DFT results

layered perovskite Ca<sub>3</sub>Ti<sub>2</sub>O<sub>7</sub>
functional: DD-r2SCANH
computed E<sub>gap</sub>: 4.7 eV
measured: band gap = 3.94 eV (single crystal, 300 K, optical absorption)

orthorhombic Ga<sub>5</sub>GeP<sub>3</sub>S (space group #20)
functional: r²SCAN
computed E<sub>gap</sub>: 1.7 eV

orthorhombic LaMg<sub>2</sub>I<sub>7</sub> (space group #63)
functional: HSE06+D3
computed E<sub>gap</sub>: 2.6 eV

hexagonal copper(I) telluride (Cu<sub>2</sub>Te) (space group #191)
functional: r²SCAN
computed E<sub>gap</sub>: 0.0 eV
measured: Cu2Te (phase not stated): optical gap = 1.04 eV (approximate, optical)

orthorhombic copper germanium sulfide (Cu<sub>2</sub>GeS<sub>3</sub>) (space group #44)
functional: HSE06
computed E<sub>gap</sub>: 0.8 eV
measured: Cu2GeS3 (Cc): band gap = 1.65 eV (powder, 295 K, quantum-efficiency edge)

tetragonal BaSn<sub>2</sub>SeI<sub>4</sub> (space group #140)
functional: HSE06
computed E<sub>gap</sub>: 2.2 eV

Sr3As10P4 (space group P21/c)
functional: HSE06
computed E<sub>gap</sub>: 1.9 eV

monoclinic Sn<sub>2</sub>(SO<sub>4</sub>)F<sub>2</sub> (space group #3)
functional: HSE06
computed E<sub>gap</sub>: 3.6 eV

cubic Mg<sub>4</sub>Hg<sub>3</sub>Pb (space group #229)
functional: r²SCAN
computed E<sub>gap</sub>: 0.0 eV

tetragonal Cs<sub>2</sub>LiLaI<sub>6</sub> (space group #87)
functional: G0W0 with spin-orbit coupling
computed E<sub>gap</sub>: 5.2 eV

triclinic TaI<sub>3</sub>F<sub>6</sub> (space group #1)
functional: HSE06
computed E<sub>gap</sub>: 2.3 eV

monoclinic BaTi(PO<sub>4</sub>)<sub>2</sub> (space group #12)
functional: r2SCAN+rVV10
computed E<sub>gap</sub>: 3.2 eV
measured: BaTi(PO4)2 (phase not stated): band gap = 3.8 eV (298 K)

orthorhombic CsAgHfS<sub>3</sub> (space group #63)
functional: HSE06
computed E<sub>gap</sub>: 1.8 eV

rhombohedral LiMnSb (space group #166)
functional: HSE06
computed E<sub>gap</sub>: 1.0 eV

Ni2GaAl2 (space group P-3m1)
functional: PBE
computed E<sub>gap</sub>: 0.0 eV

monoclinic PbUO<sub>2</sub>F<sub>4</sub> (space group #12)
functional: HSE06
computed E<sub>gap</sub>: 4.1 eV